crystal & symmetry & case & functional & computed energy band gap [eV] & lab value \\
\hline
AuIn$_{3}$Ni$_{2}$ & Cccm & under an applied pressure of 2.5 GPa & GGA-PBE & 0.0 & - \\
CCo$_{3}$Fe$_{3}$Ga$_{2}$ & P4mm & +1% (001) biaxial strain & GGA-PBEsol & 0.0 & - \\
PtS$_{4}$Sn & P2/m & -2.25% equibiaxial strain in (001), other strain components zero & HSE06@PBE & 1.1 & - \\
aluminum orthotantalate & P$\bar{6}$m2 & - & PBE+D3(BJ) & 0.0 & - \\
Y2AlAs3 & P-6m2 & - & GGA-PBEsol & 0.0 & - \\
GeSiCSn & Pmm2 & at 20 GPa & PBEsol+D3(BJ) & 0.0 & - \\
ordered InP$_{0.5}$As$_{0.5}$ & P3m1 & P3m1 configuration, 25% heteroatomic pairs & HSE06@PBE & 0.7 & - \\
CdSn5O6 & Cm & - & LAK & 0.7 & - \\
MoS$_{2}$Se$_{2}$W & Pm & +3% (001) biaxial strain & LDA & 0.3 & MoS2Se2W (alloy, P63/mmc): optical gap 1.74 eV (nanostructure, UV-Vis absorbance) \\
ordered Ta$_{1.5}$Nb$_{0.5}$O$_{5}$ & Pm & +2% (001) biaxial strain & PBE0@PBE & 4.8 & - \\
AlSnSr & P6$_{3}$/mmc & cell parameters taken from SrGaSn & r²SCAN & 0.0 & - \\
fluorite zirconium oxide & - & under an applied pressure of 6 GPa & GW (G0W0@PBE) & 4.8 & ZrO2 (cubic fluorite, Fm-3m) at ambient pressure: band gap 5.8 eV (indirect) \\
SSeSn & C2/m & uniaxially strained by -0.75% along [010] & PBE+D3(BJ) & 0.7 & SSeSn (alloy, P-3m1): band gap 1.59 eV (nanostructure, diffuse reflectance) \\
Al$_{2}$InN$_{4}$Sc & P3m1 & under an applied pressure of 1.5 GPa & HSE03 & 2.5 & - \\
rock-salt magnesium telluride & - & - & GLLB-SC & 1.8 & MgTe (phase not stated): band gap 3.5 eV (approximate value) \\
BrClF$_{2}$Pb$_{2}$ & P4mm & - & optB86b-vdW & 3.0 & - \\